Calculated properties

| formula | space group | case | method | remark | result | observed |
|---|---|---|---|---|---|---|
| Ca₃Cu₂Zn₂P₄ | P3̄m1 | - | PET-OMAD-S (machine-learned potential) | - | bulk modulus K 75 GPa | - |
| Sr₂Au₆In | Fm3̄m | at 1.5 GPa | r2SCAN | - | volume per atom 23.5 Å3/atom | - |
| Ti₂MnPt₂CoAl₂ | C2 | - | PBEsol | not the ground state | magnetic moment per atom 0.17 Bohr magnetons per atom | - |
| Mn₃FeAl₄ | P4/mmm | -1.5% uniaxial strain along [001] | PBEsol+DMFT | - | max. long-lived d moment (PM state) 2.109 μB; highest instantaneous on-site magnetic moment of the d electrons 2.649 μB | - |
| NiPtSi2 | Pmc21 | on the lattice of IrPtSi2 | vdW-DF-C09 | - | DOS within ~0.2 eV of E_F 0.286 states/eV per atom | - |
| CsRbCdFeH₆ | P3m1 | on the lattice of CsRbMgFeH6 | r2SCAN | - | bulk modulus K 30 GPa | - |
| Nd2AlNO3 | I4mm | - | HSE12s | - | calculated electronic band gap 2.16 eV | - |
| Co₄Ni₃Ir | P2/m | - | r2SCAN | - | DOS within ~0.2 eV of E_F 0.906 states/eV per atom; DOS spin polarization near E_F -63.52 %; largest local spin magnetic moment μ_spin 2.089 μB | - |
| YCoGa₅ | P4/mmm | on the lattice of UCoGa5 | LDA | - | calculated electronic band gap 0.00 eV | unstrained YCoGa5 (P4/mmm): band gap 0 eV (a metal, no gap) |
| Ba₂Ag₂S₂Se | C2/m | - | PBEsol | - | transverse elastic wave velocity in the polycrystal 1.906 km/s; Debye temperature from elastic wave velocities 210.8 K | - |
| Cu₃InSn₃Bi | Pmm2 | - | r2SCAN | - | length of lattice vector a 4.410 Å; unit-cell parameter b 8.250 Å; c-axis length 5.022 Å; crystal density 7.912 g/cm^3; average nearest-neighbor distance 2.675 Å; shortest center-to-vertex distance in the Cu coordination polyhedron 2.510 Å | - |
| LuNiAl2 | Cmcm | - | SevenNet-l3i5 (machine-learned potential) | - | volume per atom 17.1 Å3/atom | - |